Computed values

r²SCAN predicts that GdY₂Ag₃In₃ (Amm2, no. 38) (+1% biaxial strain in the (001) plane) has a net moment of 0.81 μB/atom.
rev-vdW-DF2 gives MnGeO₂ (Cmc2₁, no. 36) (-1% biaxial strain in the (010) plane) a net moment of 0.00 μB/atom.
HSE06 gives TiWMoCo (Imm2, no. 44) a net moment of 0.39 μB/atom.
r²SCAN+rVV10 gives MnGeTe₃ (R-3, no. 148) (spins ferromagnetic) a net moment of 0.76 μB/atom.
PBEsol gives CaLa₂CoO₆ (R-3, no. 148) a net moment of 0.10 μB/atom.
PBEsol predicts that Fe₃Se₄ (P6₃/m, no. 176) (remark: doubtful) has a net moment of 0.70 μB/atom. In experiments on Fe3Se4 (C2/m), the saturation moment per atom is 0.1671 μB (powder, experimental value quoted from Tewari 2020).
DD-RSH-CAM predicts that SrMnF₆ (P312, no. 149) has a net moment of 0.38 μB/atom.
TASK predicts that CrN (I4/mmm, no. 139) (-3% uniaxial strain along [100], other dimensions held) has a net moment of 0.00 μB/atom.
PBEsol gives hexagonal Gd2O3 (P-3m1) (+1.5% biaxial strain in the (10-10) plane, other dimensions held) a net moment of 2.80 μB/atom.
PBEsol predicts that Co₂CuAl (P4/mmm, no. 123) has a net moment of 0.31 μB/atom.
TPSS gives Hf₃Zr₂MnGaSb₂ (Amm2, no. 38) (spins ferromagnetic) a net moment of 0.37 μB/atom.
vdW-DF predicts that VSn₂S₄Se₂ (C2/m, no. 12) (on the lattice of TaSn2S4Se2) has a net moment of 0.12 μB/atom.
HSE06 gives MnCr2O8 (P-3) (spins 120° spiral) a net moment of 0.00 μB/atom.
PBEsol+SOC gives Fe₃Ge (Pm-3m, no. 221) (+1% uniaxial strain along [001]) a net moment of 1.56 μB/atom. In experiments on unstrained Fe3Ge (cubic L1_2 (ε1), Pm-3m), the saturation moment per atom is 1.65 μB (0 K).
HSE06 predicts that CuGe2O5 (P-1) (on the lattice of CdGe2O5) has a net moment of 0.12 μB/atom.
MGGAC predicts that Sr₂FeIr₄Ge₃ (P-4m2, no. 115) has a net moment of 0.36 μB/atom.
LAK predicts that Sr₂FeCuP₂ (P-6m2, no. 187) (remark: not the ground state) has a net moment of 0.50 μB/atom.
PBEsol predicts that Fe₅Pt₃ (I-4m2, no. 119) has a net moment of 1.84 μB/atom.
PBEsol predicts that CuFeS₂ (I-4, no. 82) (+4.5% uniaxial strain along [001], other dimensions held) has a net moment of 0.00 μB/atom.
HSE06 predicts that CoNiFe₆ (Cmmm, no. 65) has a net moment of 2.39 μB/atom.
LDA gives VRhAuZn (I-4m2) (on the lattice of TaRhAuZn) a net moment of 0.32 μB/atom.
PBEsol gives UCo₂ (Fd-3m, no. 227) (remark: doubtful) a net moment of 0.20 μB/atom.
HSE06 gives Mn₂Zr₂CGe₂ (I4/mmm, no. 139) a net moment of 0.94 μB/atom.
PBEsol gives Fe₂PdAl₂B₂ (Cmmm, no. 65) a net moment of 0.28 μB/atom.
PBEsol predicts that BaLuFe₂O₅ (P4/mmm, no. 123) has a net moment of 0.76 μB/atom.
HSE06 gives inverse Heusler Fe₂CoSi (remark: doubtful: the run may have ended in a false, metastable or unconverged electronic or spin state) a net moment of 1.51 μB/atom. In experiments on it, the saturation moment per atom is 1.22 μB (polycrystal, 5 K, SQUID magnetometry at 5 T).
r²SCAN+D3(BJ) predicts that VCu8 (I4/mmm) (remark: not the ground state) has a net moment of 0.31 μB/atom.
PBEsol gives CeRu₂Si₂ (I4/mmm, no. 139) a net moment of 0.05 μB/atom.
HSE06 predicts that PbLaFeSnO₆ (Pc, no. 7) (remark: not the ground state) has a net moment of 0.50 μB/atom.
HSE06 predicts that NpH₃ (P-3m1, no. 164) (+2.4% biaxial strain in the (0001) plane) has a net moment of 0.00 μB/atom.
TASK gives Fe₄CoPdNi₂ (I4/mmm, no. 139) a net moment of 1.93 μB/atom.
LDA+SOC predicts that Fe₂Si (P-3m1, no. 164) (-0.8% uniaxial strain along [0001]) has a net moment of 0.64 μB/atom.